DFT results

## InNa5O4 in No. 59
DFT (r2SCAN) results
theoretical density: 3.22 g/cm3
energy relative to the most stable decomposition products: 6 meV/atom
E_coh per atom: 3.48 eV/atom

## Lu2OF4 in No. 84
an estimate of Ce³⁺'s light (r²SCAN+U ΔSCF and a learned potential's force constants, scaled to measurement) results
remark: in a strongly distorted host
estimated Ce³⁺ 5d–4f photoluminescence (PL) energy: 3.66 eV

## Pb7Ir3 in No. 229, no spin
DFT (r2SCAN) results
compression modulus: 91 GPa

## WPoO6 in No. 148
r²SCAN+U results
theoretical minimum direct energy gap: 1.46 eV

## InSc3N2 in No. 194, (10-12) surface plane
DFT (r2SCAN) results
workfunction: 3.16 eV

## CoTeS in No. 29
DFT (r2SCAN) results
theoretical density: 6.80 g/cm3
energy relative to the most stable decomposition products: 112 meV/atom
E_coh per atom: 3.56 eV/atom
N(E_F): 0.27 per eV per atom

## ZnCdHg2SeS3 in No. 8
DFT (r2SCAN) results
atomic volume: 24.9 Å^3/atom

## Mg5Zn2NiO8 in P4/mmm
r²SCAN+U results
maximum local magnetic moment: 1.65 Bohr magnetons
saturation magnetisation μ_0M_s: 0.00 T
magnetic energy difference ΔE = E_other − E_FM (lowest-energy other order): -94 meV per magnetic atom

## Cd2GeAs4 in No. 62
DFT (r2SCAN) results
magnetization M: 0.00 μB/atom

## AgBi2TaO10Te2 in No. 2, (1 1 0) surface plane
DFT (r2SCAN) results
IP: 5.51 eV

## Ru2PrSi2 in No. 129, (1 0 3) surface plane
DFT (r2SCAN) results
surface formation energy: 1.46 J m-2

## GeIr4Te7 in No. 146
DFT (r2SCAN) results
shear modulus of elasticity: 73 GPa
Young's modulus E: 184 GPa